Calculated properties

[LDA] 1T-VSe2, +1.6% biaxial strain in (0001), no Poisson relaxation: lowest q = 0 optical phonon frequency ν_opt (minus sign if imaginary) = 150.4 cm^-1
[LDA] pyrite-type MgO2: calculated direct band gap = 3.798 eV; vs measured: MgO2 (Pa-3): optical gap = 4.41 eV (nanostructure, UV-Vis absorption)
[HSE06] ordered Mg0.5Zn0.5SiSb1.5P0.5 in P1, [001] axis strained uniaxially by +0.8%: lattice parameter a = 5.984 Å, lattice parameter b = 6.085 Å, cell length c = 7.171 Å, crystal density = 4.262 g/cm³, average nearest-neighbor distance = 2.444 Å, shortest Si–neighbor distance in the first coordination shell = 2.287 Å
[r2SCAN] ZrZn7 in Fm-3m: V/N = 16 Å³ per atom